C3H3N3S3 (P-1): calculated and measured properties

### Volume
| source | value | notes |
|---|---|---|
| r2SCAN+rVV10 | 13.25 Å³/atom | calculated |
| experiment | 13.68 Å³/atom | diffraction |